According to PET-OMat-S (machine-learned potential), In2Ga2P3Sb (space group Cm, monoclinic) (remark: without LO-TO splitting) has an ω_max(Γ) of 331 cm⁻¹.

At the MACE-MPA-0 (machine-learned potential) level, gadolinium copper oxide (space group I4/mmm, tetragonal) (uniaxial ε_[110] = -1.5%, ε_⊥ = 0) shows a strain energy per atom of 3.001 meV atom⁻¹ and a stress along the uniaxial loading direction (positive for tension) of -4.997 GPa.

In the lab, Ba2BiTaO6 (R-3) shows a band gap of 3.2 eV (film, 40 nm, optical absorption). According to PBE0, Ba2BiTaO6 (space group I4/m, tetragonal) has a theoretical E_g (direct) of 4.443 eV.

At the PBE level, MoSi2-type HfPd2 (+1.6% biaxial strain parallel to (001)) shows an average volume per atom of 17.5 Å^3/atom.

At the PBE+U level, BiMnMoO6 (space group C2) shows a magnetic moment per atom of 0.44 μ_B/atom.

According to r²SCAN, Ti2Pt2GeSi (space group Pmn21, orthorhombic) has an average volume per atom of 15.2 Å^3/atom.

According to SevenNet-0 (machine-learned potential), HfW3Mo2N6 (space group C2/m, monoclinic) has a G_VRH of 124.7 GPa and a Young's modulus (Voigt–Reuss–Hill average) of 336.2 GPa.

At the PBEsol level, titanium trialuminide (space group Cmmm, orthorhombic) (remark: without LO-TO splitting) shows an ω_max(Γ) of 364 cm⁻¹.